DFT results

Calculations on In4SbP3 (space group P-4m2) with HSE06 yield a calculated least direct gap of 0.49 eV.

Calculations on K4BeSb2 (space group R-3m) with r2SCAN+rVV10 yield a calculated least direct gap of 1.47 eV.

With HSE06, we obtain for KHg2TaF6 (space group Fm-3m) a calculated least direct gap of 4.10 eV.

With HSE06, we obtain for LaAuO3 (space group Ama2) a calculated least direct gap of 3.49 eV.

With r2SCANh, we obtain for La2NH3 (space group P-3m1) a calculated least direct gap of 1.98 eV, a density of 6.18 g/cm³ and an energy above competing phases of 9 meV/atom.

Calculations on PbO (space group Cmcm) with HSE06 yield a calculated least direct gap of 2.93 eV. In the lab, PbO (P4/nmm) shows a smallest direct gap of 2.84 eV (300 K, optical absorption).

With PBE, we obtain for TiO2 (space group C2/m) a calculated least direct gap of 3.02 eV. Measurements on TiO2 (anatase, I41/amd) find a smallest direct gap of 3.5 eV.

With HSE06, we obtain for SrO2 (space group C2/c) a calculated least direct gap of 5.45 eV and a density of 4.50 g/cm³. As measured, SrO2 (tetragonal, I4/mmm) has a density of 4.71 g/cm³ (X-ray density).

With HSE06, we obtain for Ge2SiO6 (space group C2) a calculated least direct gap of 6.18 eV.

Calculations on NaAgC2 (space group P4/mmm) with HSE06 yield a calculated least direct gap of 2.62 eV.

With HSE06, we obtain for HgC4F6 (space group P-1) a calculated least direct gap of 5.27 eV.

Calculations on HfZr2I6 (space group P2_1/m) with HSE06 yield a calculated least direct gap of 0.75 eV.

With HSE06, we obtain for CsKCuP (space group Ama2) a calculated least direct gap of 1.87 eV.

Calculations on Cu2PtCl6 (space group C2/m) with HSE06 yield a calculated least direct gap of 2.19 eV.

With r2SCAN, we obtain for Li3MnFe4O8 (space group P1) a calculated least direct gap of 0.79 eV.

Calculations on α-Gd2S3 with HSE06 yield a calculated least direct gap of 1.56 eV and a density of 6.15 g/cm³. Experimentally, it has a density of 6.175 g/cm³ (orthorhombic).